In experiments on unstrained GeSe (Pnma), the volume is 22.57 Å³/atom (diffraction). Calculations on α-germanium selenide (uniaxial strain ε = +1.5% along [001]) with DFT (LDA) (remark: doubtful: it relaxed to a cell whose proportions differ from the given one's by over 8%) yield a mean atomic volume of 21.5 Å³ per atom.
Calculations on ordered Mg₀.₅Hg₀.₅O (P3m1) with DFT-PBEsol yield a mean atomic volume of 14.3 Å³ per atom.
With DFT-PBE, we obtain for hafnium tin telluride (HfSnTe₄) (I4̄) ((001) biaxial strain, ε = +1.2%) a mean atomic volume of 41.4 Å³ per atom.
Experimentally, TiC (Fm-3m) has a volume of 10.13 Å³/atom (diffraction). Calculations on zinc-blende titanium carbide with GFN1-xTB (tight binding) yield a mean atomic volume of 12.0 Å³ per atom.
Calculations on ordered Hf₀.₅Zr₀.₅N (P6̄m2) with PET-OMAD-S (machine-learned potential) yield a mean atomic volume of 11.5 Å³ per atom.
Calculations on In2SeS (R3m) with PBE+D3(BJ) yield a mean atomic volume of 27.8 Å³ per atom.
Calculations on ordered Ge₀.₇₅Si₀.₂₅ (R3̄m) ((0001) biaxial strain, ε = +1.5%) with DFT-r2SCAN yield a mean atomic volume of 22.7 Å³ per atom.
Calculations on intermetallic Al₃Ti₂ (R3̄m) with SevenNet-l3i5 (machine-learned potential) yield a mean atomic volume of 16.9 Å³ per atom.
With DFT-PBEsol, we obtain for intermetallic Mo₂Co (Fm3̄m) a mean atomic volume of 15.2 Å³ per atom.
With PET-OMat-S (machine-learned potential), we obtain for intermetallic Fe₄Co₅Ni (P4/mmm) a mean atomic volume of 11.3 Å³ per atom.
Calculations on ordered Zn₀.₅Cd₀.₅Ge₀.₅Si₀.₅O₃ (R3) with DFT-PBEsol yield a mean atomic volume of 10.2 Å³ per atom.
Calculations on ordered Cd₀.₅Mg₀.₅S₀.₅Se₀.₅ (P3m1) with MACE-MPA-0 (machine-learned potential) yield a mean atomic volume of 26.7 Å³ per atom.
With DFT-PBE, we obtain for CuPt-type GaAs₀.₅Sb₀.₅ a mean atomic volume of 27.4 Å³ per atom.
When KF (Fm-3m) is measured, the volume is 19.11 Å³/atom (diffraction). Calculations on KF (Fm-3m) with DFT (LDA) yield a mean atomic volume of 17.2 Å³ per atom.
With DFT-PBE, we obtain for IrRu2NiGe2 (P-4m2) a mean atomic volume of 14.2 Å³ per atom.
Calculations on potassium lanthanum titanium oxide (KLaTi₂O₆) (Amm2) with DFT-PBE yield a mean atomic volume of 12.3 Å³ per atom.
With DFT-PBEsol, we obtain for zirconium titanium nitride (Zr₂TiN₃) (P2/m) a mean atomic volume of 11.0 Å³ per atom.
Measurements on unstrained La2Ti2O7 (P21) find a volume of 12.65 Å³/atom (diffraction). With DFT-r2SCAN, we obtain for orthorhombic lanthanum dititanate (Cmc2₁) ((001) biaxial strain, ε = +1%) a mean atomic volume of 12.8 Å³ per atom.
Calculations on CSiO₄ (I4₁md) with DFT-PBEsol yield a mean atomic volume of 9.5 Å³ per atom.
With MACE-MPA-0 (machine-learned potential), we obtain for magnesium tin cadmium oxide (Mg₂SnCdO₄) (P4/mmm) a mean atomic volume of 12.9 Å³ per atom.
When Ir2P (Fm-3m) is measured, the volume is 14.19 Å³/atom (diffraction). With DFT-PBE, we obtain for Ir2P (Fm-3m) a mean atomic volume of 14.5 Å³ per atom.
Calculations on SnPtS4 (C2/m) with optB88-vdW yield a mean atomic volume of 21.7 Å³ per atom.
Calculations on GaPSe₄ (I4̄) ((001) biaxial strain, ε = -3.6%) with PET-OMat-S (machine-learned potential) yield a mean atomic volume of 27.2 Å³ per atom.
Calculations on Si₃C (P4̄m2) ((001) biaxial strain, ε = +1.2%) with DFT-r2SCAN yield a mean atomic volume of 14.9 Å³ per atom.